Calculated properties

## MoO2 (space group #14)
r2SCAN+rVV10 results
volume: 11.2 Å³/atom
lab value: MoO2 (P42/mnm): volume = 11.02 Å³/atom (diffraction)

## GaNbWS5 (space group #6)
r2SCAN+rVV10 results
volume: 19.9 Å³/atom

## Mg4Co8Si16O39(CN)F9 (space group #1)
r2SCAN+U+rVV10 results
volume: 13.8 Å³/atom

## GaSiBO5 (space group C2/c)
r2SCAN results
volume: 11.6 Å³/atom

## LaNbV2Se5 (space group #4)
r2SCAN+rVV10 results
volume: 21.6 Å³/atom

## MnRhO2(SeO3) (space group #19)
r2SCAN+U+rVV10 results
volume: 11.2 Å³/atom

## Ta2ON2 (space group #62)
r2SCAN results
volume: 12.2 Å³/atom

## NbGe5 (space group #63)
r2SCAN results
volume: 19.8 Å³/atom

## Ti3VNi2 (space group Fd-3m)
r2SCAN results
volume: 14.2 Å³/atom

## MoCo (space group #11)
r2SCAN results
volume: 13.4 Å³/atom

## Sr2B (space group #139)
r2SCAN results
volume: 38.9 Å³/atom

## TcN2 (space group #14)
r2SCAN results
volume: 8.9 Å³/atom

## Ti4C (space group #12)
r2SCAN results
volume: 14.8 Å³/atom

## MnZrO3 (space group #62)
r2SCAN+U results
volume: 11.9 Å³/atom

## Cr4OF14 (space group #12)
r2SCAN+U+rVV10 results
volume: 11.4 Å³/atom

## ScVCoB6 (space group #10)
r2SCAN results
volume: 8.4 Å³/atom